{"compound": "tetragonal Sc4Pt3Zn", "space_group": "No. 123", "method": "DFT-r2SCAN", "calculated band gap [eV]": 0.0}
{"compound": "trigonal PbCdSnS3", "space_group": "No. 156", "method": "DFT (LDA)", "remark": "doubtful: it includes the strain energy of another functional's geometry", "formation energy [eV/atom]": -0.6}
{"compound": "hexagonal Mo4AuGeC2", "space_group": "No. 187", "method": "HSE12s", "calculated band gap [eV]": 0.0}
{"compound": "Ti4PdCu", "space_group": "Cmmm", "method": "optB88-vdW", "density of states within about 0.2 eV of the Fermi level [states/eV per atom]": 0.612}
{"compound": "orthorhombic GeH4", "space_group": "No. 19", "method": "GW (G₀W₀@HSE06)", "calculated smallest direct gap [eV]": 9.445}
{"compound": "orthorhombic UMn2", "space_group": "No. 63", "method": "DFT-r2SCAN", "calculated band gap [eV]": 0.0, "experiment": "UMn2 (MgCu2 type, Fd-3m): band gap = 0 eV (metallic, no gap)"}
{"compound": "orthorhombic SiGe", "space_group": "No. 51", "method": "DFT-HSE06", "density [g/cm³]": 3.918, "mean distance to the nearest neighbour [Å]": 2.385}
{"compound": "orthorhombic PbS", "space_group": "No. 63", "system": "at 6 GPa", "method": "DFT-HSE06", "median energy of the optical transitions [eV]": 3.747}
{"compound": "tetragonal IrAuCd2In2", "space_group": "No. 123", "method": "DFT-r2SCAN", "volume [Å³/atom]": 22}
{"compound": "C10H5ClO3", "space_group": "P-1", "system": "at 4 GPa", "method": "r2SCAN+D3(BJ)", "electron effective mass [m_e]": 2.88}
{"compound": "monoclinic CsScH2P2O8", "space_group": "No. 14", "system": "+1.5% [100] uniaxial strain", "method": "DFT-HSE06", "remark": "doubtful", "electron effective mass [m_e]": 8.01}
{"compound": "monoclinic InGa3N3Sb", "space_group": "No. 8", "system": "(001) in-plane biaxial strain of +2.4%", "method": "DFT-r2SCAN", "volume [Å³/atom]": 19}
{"compound": "Cu2Al3", "space_group": "P-3m1", "system": "+2.4% uniaxial strain along [1-100], other dimensions held", "method": "DFT-HSE06", "calculated band gap [eV]": 0.0}
{"compound": "cubic TiMnCoGa", "space_group": "No. 216", "method": "DFT-r2SCAN", "remark": "doubtful", "formation energy [eV/atom]": -0.3}
{"compound": "trigonal Sr3Ga3Ge2TaO14", "space_group": "No. 150", "system": "(0001) in-plane biaxial strain of +2%", "method": "DFT-PBEsol", "electron effective mass [m_e]": 0.40}
{"compound": "orthorhombic Sn2Te2Se", "space_group": "No. 36", "method": "SG4", "volume [Å³/atom]": 29}
{"compound": "orthorhombic C2H2N2S2", "space_group": "No. 61", "system": "at 1.5 GPa", "method": "HSE06+D3(BJ)", "calculated smallest direct gap [eV]": 3.761}
{"compound": "orthorhombic MgCdHg2Se4", "space_group": "No. 25", "method": "DFT-HSE06", "density [g/cm³]": 6.204, "mean distance to the nearest neighbour [Å]": 2.623}
{"compound": "Hf2NbSe2Te4", "space_group": "P3m1", "system": "+4.5% biaxial strain in the (0001) plane, other dimensions held", "method": "HSE06+D3(BJ)", "calculated band gap [eV]": 0.0}
{"compound": "C6H18Cr2N12", "space_group": "R-3", "system": "-0.8% uniaxial strain along [1-100]", "method": "DFT-HSE06", "largest spin moment on one atom [μB]": 2.732}
{"compound": "triclinic Li4In2Al2Se3S5", "space_group": "No. 1", "system": "(100) in-plane biaxial strain of -0.5%", "method": "DFT-r2SCAN", "calculated smallest direct gap [eV]": 3.172}
{"compound": "tetragonal Cd3Zn2S3Te2", "space_group": "No. 119", "method": "Stillinger-Weber (force field)", "remark": "without LO-TO splitting", "highest zone-center phonon [cm-1]": 411}
{"compound": "cubic Rb2KYF6", "method": "DFT-r2SCAN", "volume [Å³/atom]": 20}
{"compound": "Ba2ZnF6", "space_group": "I4/mmm", "system": "-3% biaxial strain in the (110) plane", "method": "AM05", "calculated band gap [eV]": 5.2}
{"compound": "rhombohedral La6MoO12", "space_group": "No. 148", "method": "DFT-HSE06", "calculated band gap [eV]": 3.7}
{"compound": "monoclinic ZrV2Te4", "space_group": "No. 8", "method": "MACE-MPA-0 (machine-learned potential)", "bulk modulus [GPa]": 44}
{"compound": "monoclinic TaNbO5", "space_group": "No. 6", "method": "HSE06@PBE", "calculated smallest direct gap [eV]": 4.283}
{"compound": "orthorhombic V2GaSn2", "space_group": "No. 64", "method": "DFT-PBE", "volume [Å³/atom]": 18, "experiment": "volume = 17.69 Å³/atom (diffraction)"}
{"compound": "monoclinic Bi2GaSbTe6", "space_group": "No. 6", "method": "rVV10", "calculated band gap [eV]": 0.0}
{"compound": "monoclinic Ti6Si2BC", "space_group": "No. 12", "system": "(001) in-plane biaxial strain of +2%", "method": "PBEsol+DMFT", "largest lasting moment of a d shell in the paramagnet [μB]": 0.104, "largest instantaneous moment of a d shell [μB]": 1.602, "mass enhancement of the quasiparticles": 1.150}
{"compound": "NiPt6In", "space_group": "P4/mmm", "system": "+2% biaxial strain in the (100) plane", "method": "MACE-MPA-0 (machine-learned potential)", "volume [Å³/atom]": 16}
{"compound": "monoclinic C4H6Se2", "space_group": "No. 14", "method": "r2SCAN+D3(BJ)", "volume [Å³/atom]": 13}